Simulation summary

When NbTe₄W (space group Cmm2) is calculated with r²SCAN+rVV10, the V/N is 27 Å³ per atom.
We ran DFT (r2SCAN) on Al<sub>5</sub>BN<sub>5</sub>P (space group Cm) and found that its V/N is 11 Å³ per atom.
Experiment gives C2H5N7O4 (P21/c) at ambient pressure a volume of 9.37 Å³/atom (153 K, diffraction). We ran HSE06+D3(BJ) on C<sub>2</sub>H<sub>5</sub>N<sub>7</sub>O<sub>4</sub> (space group P2<sub>1</sub>/c) (at 1.5 GPa) and found that its V/N is 9 Å³ per atom.
When WIr5 (space group Amm2) (+1.2% biaxial strain in the (100) plane) is calculated with DFT-PBEsol, the V/N is 15 Å³ per atom.
When Ga2GeN (space group P63/mmc) is calculated with MACE-MPA-0 (machine-learned potential), the V/N is 15 Å³ per atom.
When Zr<sub>4</sub>CuZnGa<sub>2</sub> (space group R-3m) is calculated with DFT (r2SCAN), the V/N is 18 Å³ per atom.
We ran PET-OMAD-S (machine-learned potential) on In<sub>3</sub>Al<sub>2</sub>As<sub>2</sub>Sb<sub>3</sub> (space group Cm) and found that its V/N is 30 Å³ per atom.
When TiCo2Al2 (space group R3m) (-3% uniaxial strain along [0001]) is calculated with DFT-PBEsol, the V/N is 13 Å³ per atom.
When Co<sub>4</sub>Rh (space group I4/m) is calculated with DFT-PBEsol, the V/N is 11 Å³ per atom.
When CaMnAs (space group P4/nmm) (at 4.5 GPa) is calculated with PET-OMat-S (machine-learned potential), the V/N is 18 Å³ per atom.
We ran DFT-PBEsol on Sr2In2Bi (space group Cmmm) and found that its V/N is 31 Å³ per atom.
We ran DFT-PBEsol on Mg<sub>2</sub>Sc<sub>6</sub>O (space group Fm-3m) and found that its V/N is 20 Å³ per atom.
When Sb3Ga3N5As (space group P3m1) (at 1 GPa) is calculated with r²SCAN+D3(BJ), the V/N is 17 Å³ per atom.
When CaRhSe3 (space group Cmcm) is calculated with DFT-PBEsol, the V/N is 20 Å³ per atom.
When RuCo<sub>2</sub>Ni (space group Cm) is calculated with DFT-PBEsol, the V/N is 11 Å³ per atom.
When Ba2LaIrO6 (space group C2/m) (-0.5% biaxial strain in the (001) plane) is calculated with DFT-PBEsol, the V/N is 15 Å³ per atom.
When BeCP2 (space group I-42d) is calculated with PET-OMat-S (machine-learned potential), the V/N is 19 Å³ per atom.
When Ni2CuGa (space group P4/mmm) is calculated with DFT (r2SCAN), the V/N is 11 Å³ per atom.
We ran DFT-PBEsol on Tl<sub>2</sub>PbBr<sub>4</sub> (space group C2/m) (-2.4% uniaxial strain along [100]) and found that its V/N is 34 Å³ per atom.
Experimentally, unstrained B (R-3m) has a volume of 7.32 Å³/atom (diffraction). We ran DFT (r2SCAN) on α-B (+1.6% biaxial strain in the (11-20) plane) and found that its V/N is 7 Å³ per atom.
We ran hybrid DFT (HSE06) on Pb<sub>5</sub>Si<sub>3</sub>Ge<sub>2</sub> (space group Cm) and found that its V/N is 30 Å³ per atom.
When unstrained InBO3 (R-3c) is measured, the volume is 10.36 Å³/atom (296 K, diffraction). We ran DFT (LDA) on calcite-type InBO<sub>3</sub> (space group R-3c) (-1% uniaxial strain along [1-100]) and found that its V/N is 10 Å³ per atom.
When Cd<sub>4</sub>SnSe<sub>5</sub> (space group I4/mmm) (-0.75% uniaxial strain along [110]) is calculated with PET-OMat-S (machine-learned potential), the V/N is 24 Å³ per atom.
Experiment gives K2GeF6 (P-3m1) a volume of 14.13 Å³/atom (diffraction). We ran SevenNet-l3i5 (machine-learned potential) on K<sub>2</sub>GeF<sub>6</sub> (space group Fm-3m) and found that its V/N is 16 Å³ per atom.